Calculated properties

AgNi2Sn [#216] was studied in RPBE, where its mean atomic volume equals 15.5 Å³/atom.
AgAu2 [#194] (using the Au2Cu cell parameters) was studied in LDA, where its electronic density of states near the Fermi level (within about 0.2 eV) equals 0.256 states/eV per atom.
Within GGA-PBE, CoFeNi4Pt2 [#47] ((001)-plane biaxial strain: -1.6%) is found to have an electronic density of states near the Fermi level (within about 0.2 eV) of 1.192 states/eV per atom, a near-EF spin polarization of -64.32 % and a maximum site-projected spin moment of 2.901 Bohr magnetons.
A 2D form of ordered FeSe0.5Te0.5 was studied in RPBE (remark: doubtful), where its electronic density of states near the Fermi level (within about 0.2 eV) equals 0.475 states/eV per atom and its near-EF spin polarization equals -15.95 %.
Within LDA, GeO8TiZr2 [#8] ((100)-plane biaxial strain: +3%) is found to have a calculated smallest valence-to-conduction band gap at the same k-point of 3.477 eV.
Experimentally, unstrained PVO4 (Cmcm) has a volume of 10.65 Å³/atom (diffraction). CrVO4-type PVO4 [Cmcm] (-3.6% uniaxial strain along [100]) was studied in PET-OMat-S (machine-learned potential) (remark: not the ground state), where its mean atomic volume equals 11.2 Å³/atom.
Within GGA-PBEsol, CNV2 [#164] (FM state) is found to have an E_f of -0.77 eV per atom.
CsCl-type RuSi [#221] (ε_[001] = -4.5%, uniaxial) was studied in PET-MAD-S 1.6 (machine-learned potential) (remark: without LO-TO splitting), where its highest phonon wavenumber at q = 0 (without LO–TO splitting) equals 270 cm^-1.
AlGaO3 [#221] was studied in GGA-PBE, where its electronic density of states near the Fermi level (within about 0.2 eV) equals 0.449 states/eV per atom.
Within HSE, AsCl6Cs2Cu [#225] is found to have a calculated electronic band gap of 1.57 eV.
Within optB88-vdW, CrSeTe [#156] ([0001], [11-20] shear strain component = +2.25%) is found to have a magnetic moment per atom of 0.80 μB/atom.
Experiment gives BP (F-43m) a Debye temperature of 985 K. Within rev-vdW-DF2, wurtzite BP is found to have a longitudinal sound velocity vl (polycrystalline) of 11.32 km s⁻¹, an aggregate shear-wave velocity VS of 7.395 km s⁻¹ and a ΘD (elastic) of 1062 K.
Within LDA, ordered AlSe0.5S0.5 [#160] is found to have an incompressibility of 36 GPa.
Within MACE-MPA-0 (machine-learned potential), CaNiO6Si2 [#15] (ε_[001] = +1%, uniaxial) is found to have an E(ε) − E(0) of 0.562 meV/atom and an applied uniaxial stress (σ > 0 for tension) of 1.590 GPa.
Within GGA-PBEsol, Ge2SeTe [P3m1] (+1.5% uniaxial strain along [11-20], other dimensions held) is found to have a ⟨dNN⟩ of 2.750 angstrom, a smallest first-neighbour distance of tellurium of 2.813 angstrom and a longest Te–neighbour distance in the first coordination sphere of 3.114 angstrom.
Within GGA-PBE, SrGa2P2 [P63/mmc] (remark: doubtful: the gap is so narrow that the bands may be inverted) is found to have a hole eff. mass (directional harmonic avg.) of 0.101 m_0.
AlBiFe2O6 [#146] was studied in PET-OMat-S (machine-learned potential), where its isotropic shear modulus μ (Hill approximation) equals 66.34 GPa, its aggregate Young's modulus Y (VRH) equals 174.0 GPa, its stiffness matrix element C11 equals 278.9 GPa, its stiffness matrix element C12 equals 132.2 GPa, its stiffness matrix element C13 equals 94.85 GPa and its stiffness matrix element C33 equals 208.6 GPa.
AsCd [#61] ((001)-plane biaxial strain: +1.6%) was studied in PBE+D3 (remark: doubtful: the gap is so narrow that the bands may be crossed or inverted), where its calculated smallest valence-to-conduction band gap at the same k-point equals 0.327 eV.
HfZr2TiO8 [Cm] (at 4 GPa) was studied in GGA-PBE, where its calculated smallest valence-to-conduction band gap at the same k-point equals 3.069 eV.
Within EAM (force field), Ag2NiPd [#47] ((010)-plane biaxial strain: +1.6%) is found to have a mean atomic volume of 15.2 Å³/atom.
Within PW91, Ga3Te [#225] is found to have a mean atomic volume of 23.4 Å³/atom.
Within GGA-PBEsol, a 2D form of Bi2Sb4Te9 is found to have a calculated electronic band gap of 0.71 eV.
CuInO [#15] (under 2.5 GPa pressure) was studied in SCAN (remark: doubtful: the average over energy may be far from the value at the Fermi level itself, and can even change the other way), where its electronic density of states near the Fermi level (within about 0.4 eV) equals 0.181 states/eV per atom.
Within r²SCAN, Ag3Ni3Sn2 [#6] is found to have an electronic density of states near the Fermi level (within about 0.2 eV) of 0.682 states/eV per atom.
GeSi3 [R3m] (-3% biaxial strain in the (0001) plane) was studied in GGA-PBE, where its lattice constant a equals 3.802 angstrom, its c equals 19.44 angstrom, its density ρ equals 3.212 g cm⁻³, its ⟨dNN⟩ equals 2.352 angstrom, its smallest first-neighbour distance of germanium equals 2.365 angstrom and its longest Ge–neighbour distance in the first coordination sphere equals 2.424 angstrom.
Within GGA-PBE, C5Ti4W [#166] ((10-10)-plane biaxial strain: +2%) is found to have a lattice constant a of 3.057 angstrom, a c of 38.47 angstrom, a density ρ of 6.864 g cm⁻³, a ⟨dNN⟩ of 2.164 angstrom, a smallest first-neighbour distance of tungsten of 2.176 angstrom and a longest W–neighbour distance in the first coordination sphere of 2.198 angstrom.
Within GGA-PBE, BGaN3Y [#156] is found to have a hole eff. mass (directional harmonic avg.) of 0.615 m_0.
Within LDA, ordered LaAg2In0.5Ga0.5 [#166] is found to have a mean atomic volume of 21.1 Å³/atom.
In2SeS [P3m1] was studied in PBE0@PBE, where its calculated electronic band gap equals 1.83 eV.
Within r²SCAN, Co4CuNi3 [#47] (under 6 GPa pressure) is found to have a magnetic moment per atom of 1.17 μB/atom.
Within GGA-PBE, ordered Ca0.5Sr0.5O2 [#97] (using the BaSrO4 cell parameters) is found to have a calculated smallest valence-to-conduction band gap at the same k-point of 2.557 eV.
Experiment gives HfPdSi (Pnma) a volume of 16.05 Å³/atom (diffraction). HfPdSi [Pnma] was studied in GGA-PBEsol, where its mean atomic volume equals 15.7 Å³/atom.